First-principles data

* Be1 Cd1 Hg1 S3 (space group Cm): PET-MAD-S 1.6 (machine-learned potential) V/N 21 Å³/atom
* N2 V2 W1 Zr1 (space group P4mm): PET-MAD-S 1.6 (machine-learned potential) V/N 12 Å³/atom
* Ba2Cu2Cd2Te5 (space group P1), at 1 GPa: GGA-PBEsol V/N 29 Å³/atom
* Ag1 Al6 Co1 Cu2 (space group P3m1): GGA-PBEsol V/N 15 Å³/atom
* Cu2 Ni1 Sn1 (space group R3m), under 7.5 GPa pressure: r²SCAN V/N 13 Å³/atom [measured: Cu2 Ni1 Sn1 (Fm-3m) at ambient pressure: volume = 13.26 Å³/atom (diffraction)]
* Ag1 Cu1 Hg1 Sn1 Te4 (space group I4̄), +1.5% uniaxial deformation along [100]: BEEF-vdW V/N 34 Å³/atom
* As1 Ca3 Hg2 P3 (space group Cm): DFT-LDA V/N 21 Å³/atom
* In1 O4 Sc1 Zn1 (space group R3m): r²SCAN V/N 13 Å³/atom
* Cu1 Mn1 O2 (space group P1̄), -2% uniaxial deformation along [100]: SevenNet-0 (machine-learned potential) V/N 12 Å³/atom [measured: unstrained Cu1 Mn1 O2 (C2/m): volume = 11.38 Å³/atom (diffraction)]
* Co2 Np1 (space group R3̄m): PET-OMat-S (machine-learned potential) (remark: doubtful) V/N 14 Å³/atom [measured: Co2 Np1 (Fd-3m): volume = 14.56 Å³/atom (diffraction)]
* C3 Ti2 V2 (space group C2/m): GGA-PBEsol V/N 11 Å³/atom
* ReCl₆ (rhenium(VI) chloride) (space group P3̄1m): r²SCAN+rVV10 V/N 24 Å³/atom
* CuO2F (space group C2221), -1% biaxial strain in the (001) plane: rev-vdW-DF2 V/N 11 Å³/atom
* Ca1 Ge1 Pt2 Zn1 (space group P4/nmm): HSE V/N 19 Å³/atom
* HfO₂ (hafnium(IV) oxide) (space group Pbcn), +1.5% uniaxial deformation along [001]: MS-PBEl V/N 12 Å³/atom [measured: unstrained HfO2 (P21/c): volume = 11.53 Å³/atom (diffraction)]
* Cu3 Hg4 (space group I4/mmm): optB88-vdW (remark: doubtful: it relaxed to a cell whose proportions differ from the given one's by over 8%) V/N 17 Å³/atom